Calculated properties

- SnO2 [P42/nmc], on the lattice of ZrO2: PET-OMAD-S (machine-learned potential) lowest zone-center optical phonon frequency (negative if imaginary) -78.92 cm⁻¹
- anatase titania, (100) in-plane biaxial strain of -3%: SevenNet-l3i5 (machine-learned potential) lowest zone-center optical phonon frequency (negative if imaginary) 46.81 cm⁻¹
- RuLaBa2O6 [R-3]: PBE0 theoretical band gap 3.02 eV
- AlPbCuAs2 [Pmmm]: SevenNet-l3i5 (machine-learned potential) cell volume per atom 26.2 Å^3/atom
- M'-yttrium tantalate [P2/c], (001) in-plane biaxial strain of -0.75%: HSE06@PBE theoretical band gap 5.94 eV [measured: unstrained YTaO4 (P2/c): band gap 5.1 eV (powder, absorption edge and luminescence excitation)]
- Cd2ZnTe3 [Cm], +0.5% uniaxial strain along [001]: DFT-PBE hole conductivity effective mass (directional harmonic mean) 0.149 m0, energy relative to the unstrained structure 0.077 meV/atom, uniaxial normal stress (compression negative) 0.217 GPa
- NaAgCuF4 [Pc], +6.75% shear strain between [010] and [001]: DFT (LDA) shear stress 1.315 GPa
- BiSbI6, two-dimensional (2D) nanosheet: revPBE ionisation energy 6.35 eV
- tungsten carbide [P63mc], (0001) in-plane biaxial strain of -2%: AM05 DOS within ~0.2 eV of E_F 0.420 states/eV per atom
- CaBGeC [P4/nmm]: MACE-MPA-0 (machine-learned potential) lowest zone-center optical phonon frequency (negative if imaginary) -63.75 cm⁻¹
- PtCo2Fe3 [P2/m]: DFT-PBE cell volume per atom 12.4 Å^3/atom
- ordered In0.75Al0.25As [R3m], (0001) in-plane biaxial strain of +1.5%: DFT-PBEsol cell volume per atom 27.9 Å^3/atom